Simulation summary

rock-salt lead telluride by PBE0 => calculated min. direct gap 1.594 eV [lab value: smallest direct gap = 0.32 eV (rocksalt, 300 K)]
B1 strontium telluride, at 2 gigapascals by GGA-PBEsol => calculated min. direct gap 2.215 eV [lab value: SrTe (Fm-3m) at ambient pressure: smallest direct gap = 3.6 eV (optical spectroscopy)]
BN (boron nitride) (space group P6̄m2), at 3 gigapascals by PBE0 => calculated min. direct gap 6.478 eV [lab value: BN (hexagonal (h-BN), P63/mmc): smallest direct gap = 6.45 eV (film, doped, 300 K, photocurrent excitation spectroscopy)]
GaAl₂N₃ (space group I4/mmm), -2.25% (100) biaxial strain, out-of-plane dimension fixed by PBE0@PBE => calculated min. direct gap 5.741 eV [lab value: GaAl2N3 (alloy, P63mc): band gap = 4.87 eV (film, optical transmittance and reflectance)]